Computed values

formula  symmetry  system  measured  functional  remark  result
K8Se3S  Pm-3m  -  -  PBEsol  -  polycrystalline transverse sound velocity 2.004 km s⁻¹; elastic-constant Debye temperature T_D 202.7 K
elemental barium-I  -  -  shear modulus = 4.8 GPa, Young's modulus = 12.8 GPa (A2, 298 K), C11 = 12.6 GPa (single crystal), C12 = 8 GPa (single crystal), C44 = 9.5 GPa (single crystal)  PBEsol  -  DOS within ~0.2 eV of E_F 1.296 states/eV per atom; G_Hill 6.39 GPa; E_Hill 15.59 GPa; elastic stiffness c11 12.82 GPa; elastic stiffness c12 7.53 GPa; elastic stiffness c44 11.35 GPa
rock salt caesium fluoride  -  -  density = 4.64 g/cm³ (single crystal), a = 6.01 Å (cF8)  PBEsol  -  D_calc 4.771 g/cc; mean NN distance 2.979 Å; a-axis lattice constant 5.958 Å; ⟨d_NN⟩ (Cs site, 6-fold coordination) 2.979 Å
α-zirconium  -  at 4.5 GPa  -  PET-OMAD-S (machine-learned potential)  without LO-TO splitting  ω_max(Γ) 180 cm^-1
HfSiS4  I41/amd  -  -  MACE-MPA-0 (machine-learned potential)  -  elastic stiffness c44 40.58 GPa; polycrystalline Poisson's ratio ν (Hill average) 0.333; longitudinal sound velocity v_l (polycrystalline) 5.242 km s⁻¹; polycrystalline transverse sound velocity 2.621 km s⁻¹; elastic-constant Debye temperature T_D 316.5 K
Nb2TiC3  P-3m1  -  -  r2SCAN  -  DOS within ~0.2 eV of E_F 0.314 states/eV per atom
rock salt potassium iodide  -  -  optical gap = 5.8 eV (lowest absorption peak)  HSE06@PBE  -  calculated band gap E_g 4.91 eV
Heusler YAu2In  Fm-3m  -  -  LDA  -  DOS within ~0.2 eV of E_F 0.399 states/eV per atom; Fermi velocity averaged over the Fermi surface 8.444 10⁵ m/s
VTaCO  P-6m2  on the lattice of VTaCN  -  r2SCAN  -  calculated band gap E_g 0.00 eV
CaPb2P2  P-3m1  -  -  PET-MAD-S 1.6 (machine-learned potential)  -  average volume per atom 27.8 A^3/atom
Mg3Sb2  P-3m1  -3% biaxial strain in the (0001) plane  -  PBEsol  without LO-TO splitting  ω_max(Γ) 263 cm^-1
InGaN2  R-3m  -2% biaxial strain in the (0001) plane  -  PBE+D3  -  strain-induced change in total energy 12.99 meV/atom; ⟨σ_∥⟩ (tension positive) -9.472 GPa
rock salt lead monoselenide  Fm-3m  +3% uniaxial strain along [001]  unstrained PbSe (Fm-3m): hole mass = 0.34 m_e (300 K)  SCAN  -  directional harmonic mean hole mass ⟨1/m_h*⟩⁻¹ 0.132 m0; strain-induced change in total energy 9.481 meV/atom; uniaxial stress (tension positive) 3.260 GPa
osmium(IV) sulfide  P42/mnm  -  OsS2 (Pa-3): volume = 14.79 Å³/atom (diffraction)  PW91  -  average volume per atom 17.8 A^3/atom
beta-brass (CuZn)  Pm-3m  -1% biaxial strain in the (111) plane  -  PBEsol  -  ab-plane ρ × λ 6.982 10⁻¹⁶ Ω m²; out-of-plane (c-axis) ρλ product 7.038 10⁻¹⁶ Ω m²; strain-induced change in total energy 2.058 meV/atom; ⟨σ_∥⟩ (tension positive) -2.989 GPa
SrPd5  P6/mmm  on the lattice of SrAg5  -  PBEsol  -  DOS within ~0.2 eV of E_F 1.123 states/eV per atom